C4N4O4Ge [P21/c, No. 14]
functional: PET-MAD-S 1.6+D3(BJ) (machine-learned potential)
volume: 14 Å³ per atom

ZrCdSi2O7 [C2, No. 5]
functional: DD-r²SCANH
theoretical energy band gap: 6.8 eV

C34H26 [P-1, No. 2], at 0.5 GPa
functional: rVV10
volume: 9 Å³ per atom
experiment: C34H26 (P-1) at ambient pressure: volume = 10.18 Å³/atom (293 K, diffraction)

Rb4HClBr2 [P2/m]
functional: DFT (PBEsol)
modulus of rigidity (Hill average): 7.33 GPa
VRH-averaged elastic modulus E: 18.67 GPa
isotropic Poisson ratio (VRH): 0.273
polycrystalline longitudinal elastic wave velocity vl: 2.744 km/s
vt (polycrystal): 1.534 km/s

ordered Nb0.375Ta0.625 [P4/mmm, No. 123]
functional: MACE-MPA-0 (machine-learned potential)
remark: without LO-TO splitting
ω_max(Γ): 187 cm^-1

GaCu2AuTe4 [Fmm2, No. 42]
functional: DFT (PBEsol)
volume: 27 Å³ per atom

CoMo2 [I4/mcm, No. 140], -2.25% uniaxial strain along [110], other dimensions held
functional: EAM (force field)
ΔE vs. the undeformed cell: 10.67 meV/atom
uniaxial stress (+ tensile, − compressive): -10.78 GPa

3R-NbS2
functional: HSE06+D3(BJ)
N(E) within ~0.2 eV of EF: 0.691 states/eV per atom
mean Fermi speed: 3.035 10⁵ m/s
modulus of rigidity (Hill average): 40.55 GPa
VRH-averaged elastic modulus E: 100.6 GPa
elastic stiffness coefficient c11: 213.5 GPa
elastic stiffness coefficient c12: 69.41 GPa